[r2SCAN+rVV10] As2Ga2MgSe4 in R-3m, No. 166: formation enthalpy = -0.69 eV atom⁻¹
[DFT (r2SCAN)] Al18Fe8Si5 in R-3, No. 148: formation enthalpy = -0.15 eV atom⁻¹
[DFT (r2SCAN)] Ag2O3Pd in Cm, No. 8: formation enthalpy = -0.32 eV atom⁻¹
[DFT (r2SCAN)] IrNi3Zn4 in P4/mmm, No. 123: formation enthalpy = -0.24 eV atom⁻¹
[DFT (r2SCAN)] Cu6Cr3RhMo4O24 in P1: formation enthalpy = -1.58 eV atom⁻¹
[DFT (r2SCAN)] In2Se3 in R3m: formation enthalpy = -0.69 eV atom⁻¹ [expt.: formation enthalpy = -0.5717 eV/atom (recommended value from an assessment of experiments)]
[DFT (r2SCAN)] Al4AsGaSb4 in I-4, No. 82: formation enthalpy = -0.32 eV atom⁻¹
[hybrid DFT (HSE06)] GaLiO2 in Pmc21, No. 26: formation enthalpy = -2.11 eV atom⁻¹
[HSEsol] Zn4SnS6 in C222: formation enthalpy = -0.81 eV atom⁻¹
[r2SCAN+rVV10] NbO2 in P21/c: formation enthalpy = -2.82 eV atom⁻¹ [expt.: NbO2 (I41/a): formation enthalpy = -790 kJ/mol]
[DFT (r2SCAN)] AgBi3O6 in P21/c, No. 14: formation enthalpy = -0.97 eV atom⁻¹
[HSE06+D3] PbSb2Te4 in R-3m, No. 166: formation enthalpy = -0.21 eV atom⁻¹
[DFT (r2SCAN)] AlN4Sc4 in I4/m, No. 87: formation enthalpy = -1.74 eV atom⁻¹
[r2SCAN+rVV10] Ag4CuI5 in C2/m, No. 12: formation enthalpy = -0.24 eV atom⁻¹
[DFT (r2SCAN)] FeO4Pr in C2/c, No. 15: formation enthalpy = -2.19 eV atom⁻¹
[r2SCANh] O7PbTi3 in I-4m2, No. 119: formation enthalpy = -2.93 eV atom⁻¹
[r2SCAN+U] O9Ti2Zr7 in P-62m, No. 189: formation enthalpy = -2.89 eV atom⁻¹
[r2SCAN+rVV10] Hg2O16SSm2W3 in P1, No. 1: formation enthalpy = -2.33 eV atom⁻¹
[r2SCAN+rVV10] LiMgO3Ta in Imm2, No. 44: formation enthalpy = -2.48 eV atom⁻¹
[vdW-DF-cx] GeMg4 in P4/nmm, No. 129: formation enthalpy = -0.12 eV atom⁻¹
[DFT (r2SCAN)] Mn2GeSi in P21: formation enthalpy = -0.17 eV atom⁻¹
[r2SCAN+U] AlFeO3 in R3c, No. 161: formation enthalpy = -2.52 eV atom⁻¹
[r2SCAN+rVV10] CdMgS2 in P3m1, No. 156: formation enthalpy = -1.22 eV atom⁻¹
[DFT (r2SCAN)] Mg6Cu2Zn in Immm: formation enthalpy = -0.07 eV atom⁻¹
[DFT (r2SCAN)] Li4B3C5 in P63/mmc: formation enthalpy = -0.33 eV atom⁻¹
[DFT (r2SCAN)] CoTeY in F-43m, No. 216: formation enthalpy = -0.71 eV atom⁻¹
[r2SCAN+rVV10] HfAu2 in I4/mmm: formation enthalpy = -0.61 eV atom⁻¹
[r2SCAN+rVV10] ScIrSb in F-43m: formation enthalpy = -0.95 eV atom⁻¹
[r2SCAN+U] BaMn2O8V2 in R-3, No. 148: formation enthalpy = -2.57 eV atom⁻¹
[DFT (r2SCAN)] NaPbPd6O8 in Pm-3: formation enthalpy = -0.80 eV atom⁻¹
[DFT (r2SCAN)] NbO5Ru in P-1, No. 2: formation enthalpy = -1.91 eV atom⁻¹
[r2SCAN+rVV10] LiMgTiWO6 in R3: formation enthalpy = -2.75 eV atom⁻¹